crystal; space group; system; theory; remark; highest optical phonon frequency at Γ [cm⁻¹]; experiment
Sc₃SeS; P2/m, no. 10; keeping the In₃SeS lattice; PBEsol; without LO-TO splitting; 278; -
TiRhIr₂Al₈; P4/mmm, no. 123; -; PET-OMat-S (machine-learned potential); without LO-TO splitting; 403; -
CsClF₆; R3̄m, no. 166; -; PBEsol; without LO-TO splitting; 604; -
LiBaBi; P6̄m2, no. 187; -; AM05; without LO-TO splitting; 330; -
Ca₂Ir₃Si; R3̄m, no. 166; -; PBEsol; without LO-TO splitting; 310; -
MoSe2; R-3m; -; GFN1-xTB (tight binding); "doubtful: it relaxed to a cell whose proportions differ from the given one's by over 8%; without LO-TO splitting"; 258; MoSe2 (2H, P63/mmc): highest zone-centre phonon = 353 cm⁻¹ (few layers, film, 2 layers, 300 K, confocal Raman)
GaAlPAs; R3m, no. 160; ε = -3% along [0001], all other strain components zero; r²SCAN; without LO-TO splitting; 457; -
TeF₆; Im3̄m, no. 229; under 8 GPa pressure; rVV10; without LO-TO splitting; 727; -
LuSeCl; F-43m; -; PBEsol; without LO-TO splitting; 187; -
La₄SnGe₃; Cm, no. 8; -; r²SCAN; without LO-TO splitting; 167; -
Sn₃S₂Se₂Te₂; P3m1, no. 156; keeping the Pt₃S₂Se₂Te₂ lattice; r2SCAN+D3(BJ); without LO-TO splitting; 309; -
AgSbS; C2/m, no. 12; -; r²SCAN; without LO-TO splitting; 295; -